Sn3VO8 [#71] was studied in HSEsol, where its cell volume per atom equals 11 Å³/atom.

Measurements on unstrained Y2C (R-3m) find a volume of 22.71 Å³/atom (diffraction). anti-CdCl2-type Y2C ((0001)-plane biaxial strain: +1.6%) was studied in r2SCAN, where its cell volume per atom equals 24 Å³/atom.

Within r2SCAN, KNa2Sb [R3m] is found to have a cell volume per atom of 37 Å³/atom.

Measurements on unstrained VPt (P4/mmm) find a volume of 14.08 Å³/atom (diffraction). VPt [P4/mmm] (-2% uniaxial strain along [001]) was studied in PET-OMat-S (machine-learned potential), where its cell volume per atom equals 14 Å³/atom.